## LiB3 (P6/mmm)
DFT-r2SCAN results
computed least direct gap: 2.12 eV

## antimony sulfoiodide (C2/m)
optB86b-vdW results
computed least direct gap: 1.33 eV
expt.: SbSI (phase not stated): smallest direct gap 2.03 eV (thermoabsorption)

## KMgBi (P4/nmm)
DFT-HSE06 results
computed least direct gap: 0.98 eV
density: 4.47 g/cm³
energy above competing phases: -144 meV/atom
expt.: band gap 0.02 eV (single crystal, 5.2 K, scanning tunnelling spectroscopy)

## Ba2B3S6Br (P-1)
DFT-HSE06 results
computed least direct gap: 3.78 eV
density: 3.03 g/cm³
energy above competing phases: 30 meV/atom

## ScAlBr6 (R3)
DFT-HSE06 results
computed least direct gap: 4.27 eV

## Li3AuO2 (Fmmm)
DFT-HSE06 results
computed least direct gap: 3.30 eV

## alpha-lithium aluminate
DFT-HSE06 results
computed least direct gap: 8.54 eV

## CsBaF3 (R3c)
DFT-HSE06 results
computed least direct gap: 7.64 eV